Simulation summary

## ordered Hf0.5Ti0.5Si2 in Amm2, (010) plane strained biaxially by -3.6%
MACE-MPA-0 (machine-learned potential) results
mean atomic volume: 14.6 Å3/atom

## La2YLuO6 in P3m1
SCAN results
mean atomic volume: 14.7 Å3/atom

## Ti3VC4 in Pm-3m
rev-vdW-DF2 results
mean atomic volume: 9.8 Å3/atom

## CSi3 in P3m1, -1.2% [0001] uniaxial strain
PET-OMAD-S (machine-learned potential) results
mean atomic volume: 14.4 Å3/atom

## ordered SnS0.5Se0.5 in P4/mmm, -1.6% [100] uniaxial strain
r2SCAN results
mean atomic volume: 25.8 Å3/atom

## BaCoSi in P21/c
PBE results
mean atomic volume: 25.1 Å3/atom

## MoZrSe4 in P-6m2
vdW-DF-cx results
mean atomic volume: 22.4 Å3/atom

## GdMnSi2 in I41/amd
PBE+U results
mean atomic volume: 17.2 Å3/atom

## As3N5 in Imm2
LDA results
mean atomic volume: 11.0 Å3/atom

## ordered Mg0.5Zn0.5Se in P3m1, P3m1 chemical order, 12% hetero-pairs
MACE-MPA-0+D3(BJ) (machine-learned potential) results
mean atomic volume: 24.4 Å3/atom

## Ge3Si in R3m, -3% biaxial strain in the (10-10) plane
Tersoff (force field) results
mean atomic volume: 21.0 Å3/atom

## ordered In0.5Al0.5P in R3m, -1.2% [11-20] uniaxial strain
GFN1-xTB (tight binding) results
mean atomic volume: 23.8 Å3/atom

## LiBe2Ge2 in P4/nmm
PET-OMAD-S (machine-learned potential) results
mean atomic volume: 14.2 Å3/atom

## HfSnO4 in R-3m, at 5 GPa
SevenNet-l3i5 (machine-learned potential) results
mean atomic volume: 10.9 Å3/atom

## PtPd4NiSi3 in Pm
SevenNet-0 (machine-learned potential) results
remark: doubtful: it relaxed to a cell whose proportions differ from the given one's by over 8%
mean atomic volume: 14.4 Å3/atom

## CaPb2 in P63/mmc
PBEsol results
mean atomic volume: 30.9 Å3/atom

## Zr2Ti2VN5 in R-3m, +0.8% biaxial strain in the (0001) plane
PBE results
mean atomic volume: 10.6 Å3/atom

## GeBiSbS4 in I-4m2, at 4 GPa
PBEsol results
mean atomic volume: 21.8 Å3/atom

## InGa2P3 in Imm2
PET-OMat-S (machine-learned potential) results
mean atomic volume: 22.6 Å3/atom

## Cu2NF in P-4m2
PET-MAD-S 1.6 (machine-learned potential) results
mean atomic volume: 11.5 Å3/atom

## LaCeNiO4 in I4mm, +3% biaxial strain in the (001) plane
PET-OMat-S (machine-learned potential) results
remark: doubtful: it relaxed to a cell whose proportions differ from the given one's by over 8%
mean atomic volume: 14.1 Å3/atom

## scheelite-type HfGeO4, +0.75% [110] uniaxial strain
SevenNet-0 (machine-learned potential) results
mean atomic volume: 10.6 Å3/atom
experiment: unstrained HfGeO4 (I41/a): volume 10.34 Å³/atom (diffraction)

## Rb2PdC2 in P-3m1, (0001) plane strained biaxially by +1.5%
AM05 results
mean atomic volume: 27.3 Å3/atom
experiment: unstrained Rb2PdC2 (P-3m1): volume 26.30 Å³/atom (diffraction)

## Co4HfTaGe4 in Cmmm
MACE-MPA-0 (machine-learned potential) results
mean atomic volume: 14.1 Å3/atom

## InN in F-43m
PBEsol results
mean atomic volume: 15.4 Å3/atom
experiment: InN (P63mc): volume 15.39 Å³/atom (diffraction)

## Co2Ni in Cm
r2SCAN results
mean atomic volume: 10.6 Å3/atom

## Ag3VO4 in C2/c, (001) plane strained biaxially by -1.5%
PBEsol results
mean atomic volume: 13.8 Å3/atom
experiment: unstrained Ag3VO4 (C2/c): volume 14.58 Å³/atom (100 K, diffraction)

## AlNbO4 in P2/c
PBEsol results
mean atomic volume: 10.0 Å3/atom

## GaBPAs in R3m
r2SCAN results
mean atomic volume: 16.9 Å3/atom

## LaAlSi in I41md
PBE results
mean atomic volume: 23.0 Å3/atom

## ScAlO3 in P4/mbm
PW91 results
mean atomic volume: 9.6 Å3/atom
experiment: ScAlO3 (Pnma): volume 9.30 Å³/atom (diffraction)

## TlBiSeTe in R3m
PBEsol results
mean atomic volume: 31.2 Å3/atom